DFT results

- Bi15NiV16O64 (#119): r²SCAN V/N 14.1 Å3/atom
- Na2Cd(SO4)2 (C2/c): r²SCAN+rVV10 V/N 12.1 Å3/atom [measured: volume = 12.52 Å³/atom (294 K, diffraction)]